Calculated properties

With DFT-PBEsol, we obtain for HfZrN2 (space group Pmma) (remark: without LO-TO splitting) a highest Γ-point phonon frequency of 653 cm⁻¹.
With TPSSh, we obtain for BiAgF4 (space group P4/mmm) a calculated band gap of 3.06 eV.
With r²SCAN+D3(BJ), we obtain for CaRaBaTeO6 (space group F-43m) an εs of 15.6.
With r²SCAN+D3(BJ), we obtain for 1T-NbTe2 (space group P-3m1) (+0.75% uniaxial strain along [11-20]) a strain averaged over the two transverse directions of -0.202 %.
With DFT-PBEsol, we obtain for BiScBa2O6 (space group R-3) (remark: without LO-TO splitting) a highest Γ-point phonon frequency of 698 cm⁻¹.
With DFT-r2SCAN, we obtain for TlLi3 (space group Fm-3m) ((111) biaxial strain, ε = +0.5%) a volume of 18.5 Å³ per atom. Experiment gives unstrained TlLi3 (Fm-3m) a volume of 18.55 Å³/atom (diffraction).
With DFT-r2SCAN, we obtain for CoCs2F6 (space group Fm-3m) (remark: doubtful: the run may have ended in a false, metastable or unconverged electronic or spin state) a unit cell dimension a of 8.942 Å, a theoretical density of 4.075 g/cc, a mean nearest-neighbour (NN) spacing of 2.150 Å and a mean shortest distance from F to any other atom of 1.854 Å. Measurements on it find a = 8.91 Å (K2PtCl6 type).
With DFT-r2SCAN, we obtain for Ti2WNi (space group P4/mmm) a unit cell dimension a of 3.115 Å, a unit-cell edge length c of 6.059 Å, a theoretical density of 9.556 g/cc and a mean nearest-neighbour (NN) spacing of 2.665 Å.
With DFT-PBEsol, we obtain for ZnMg3Se4 (space group Amm2) ((010) biaxial strain, ε = +2%) a lowest zone-centre optic mode frequency (negative when imaginary) of 26.33 cm⁻¹, a direction-averaged optical dielectric constant of 5.116 and a n∞ (orientational average) of 2.262.
Calculations on CaSiF6 (space group Fm-3m) with r²SCAN-L yield a formation energy from the elements of -3.55 eV per atom. In experiments on CaSiF6 (tetragonal), the formation enthalpy is -2824 kJ/mol (298.15 K).
With DFT-HSE06, we obtain for Pb2Fe2OS2F2 (space group I4/mmm) a magnetization M of 0.89 μB per atom.
Calculations on NbKSe3 (space group Amm2) with DFT-HSE06 (remark: doubtful: the gap is so narrow that the bands may be crossed or inverted) yield a calculated min. direct gap of 1.296 eV.
With DFT (LDA), we obtain for BaSiTe3 (space group P-1) (remark: doubtful) a harmonic average of the effective mass of holes over crystal directions of 0.469 m0.
Calculations on Co6MoNb (space group P4/mmm) with PBEsol+SOC yield an electronic DOS in a window of about ±0.2 eV centered on the Fermi energy of 1.051 states/eV per atom, a largest local magnetic moment (spin contribution) of 1.031 μ_B and a maximum absolute m_orb over all atomic sites of 0.053 μ_B.
With evGW0@r²SCAN, we obtain for CdMgSSe (space group Cm) a calculated band gap of 3.16 eV.
Calculations on Sn2GeSi9 (space group P3m1) with LAK yield a formation energy from the elements of 0.16 eV per atom.
With DFT-PBEsol, we obtain for V2NbC2 (space group R-3m) an electronic DOS in a window of about ±0.2 eV centered on the Fermi energy of 0.523 states/eV per atom.
With DFT-r2SCAN, we obtain for Zn7CdS4Se4 (space group P3m1) a formation energy from the elements of -0.88 eV per atom.
Calculations on IrSrNaH6 (space group F-43m) with DFT-r2SCAN (remark: without LO-TO splitting) yield a highest Γ-point phonon frequency of 2067 cm⁻¹.
Calculations on VSTe (space group P3m1) with HSE12s yield a largest local magnetic moment (spin contribution) of 1.786 μ_B.
Calculations on ZnBa2Ge (space group R3m) with DFT-PBEsol yield a lowest zone-centre optic mode frequency (negative when imaginary) of 53.03 cm⁻¹.
Calculations on ZnAuLaSb2 (space group P3m1) with r²SCAN0 yield a calculated band gap of 1.01 eV.
Calculations on Sc2NiSiO6 (space group R-3) with DFT-HSE06 yield a volume of 9.8 Å³ per atom.
With r²SCAN+rVV10, we obtain for GeSb2Te4 (space group R3m) (+2% biaxial (0001) strain at constant perpendicular cell length) a lowest zone-centre optic mode frequency (negative when imaginary) of 31.48 cm⁻¹.
With DFT (LDA), we obtain for RbMgTeI (space group P3m1) a volume of 37.4 Å³ per atom.
Calculations on PSe2 (space group C2) with r²SCAN+D3(BJ) yield an average of the 2 shortest interatomic distances from the Se site of 2.314 Å.
Calculations on Hf4C3N (space group Cmmm) with MACE-MPA-0 (machine-learned potential) yield a lowest zone-centre optic mode frequency (negative when imaginary) of 114.7 cm⁻¹.
Calculations on anti-CdI2-type Ti2O (space group P-3m1) (+2% uniaxial strain along [1-100]) with GFN1-xTB (tight binding) yield an electronic DOS in a window of about ±0.2 eV centered on the Fermi energy of 2.296 states/eV per atom, an average band velocity magnitude at EF of 0.802 10⁵ m/s, an energy difference ΔE with respect to the unstrained lattice of 2.721 meV/atom and a uniaxial stress (tension positive) of 3.368 GPa.
Calculations on BiSr4TeSBr (space group I-4m2) with DFT-HSE06 yield a calculated band gap of 1.65 eV.
With vdW-DF, we obtain for Pt2HfS3Se3 (space group P3m1) a calculated band gap of 0.53 eV.
With MACE-MPA-0 (machine-learned potential), we obtain for A15 Mo3Si (space group Pm-3n) a volume of 14.9 Å³ per atom. When it is measured, the volume is 14.58 Å³/atom (diffraction).
With HISS+SOC, we obtain for GaAcBaO4 (space group I4mm) a calculated band gap of 5.03 eV.